Simulation summary

AlIn$_{2}$PSb$_{2}$ (space group #119) | MACE-MPA-0 (machine-learned potential) | volume: 30.6 Å³ per atom
Li$_{4}$Se$_{3}$S (space group #156) | BLYP | volume: 20.3 Å³ per atom
GaInLi$_{2}$Te$_{4}$ (space group #82), at 8 GPa | HSE06 | volume: 26.1 Å³ per atom
Co$_{3}$Rh$_{3}$MoTi (space group #115) | r2SCAN-L | volume: 12.9 Å³ per atom
ilmenite-type calcium metastannate, -2% uniaxial strain along [11-20] | r2SCAN | volume: 13.3 Å³ per atom; vs experiment: unstrained CaSnO3 (R-3): volume 13.29 Å³/atom (diffraction)
AlIn$_{3}$PAs$_{3}$ (space group #25), at 2 GPa | PET-MAD-S 1.6 (machine-learned potential) | volume: 25.4 Å³ per atom
GaRuMg (space group #47) | SG4 | volume: 17.9 Å³ per atom
Sr$_{4}$Sb$_{2}$O (space group #107), -1% uniaxial strain along [001] | r2SCAN | volume: 30.5 Å³ per atom
GaZnAg$_{2}$ (space group #65) | HSE06 (remark: doubtful: it relaxed to a cell whose proportions differ from the given one's by over 8%) | volume: 16.7 Å³ per atom
PtLa$_{4}$ (space group #10) | PET-OMat-S (machine-learned potential) | volume: 35.7 Å³ per atom
C6N4 (space group P21/c), at 1.5 GPa | rVV10 | volume: 13.6 Å³ per atom
SO$_{2}$Cl$_{2}$ (sulfuryl dichloride) (space group #43), at 6 GPa | vdW-DF-cx | volume: 16.3 Å³ per atom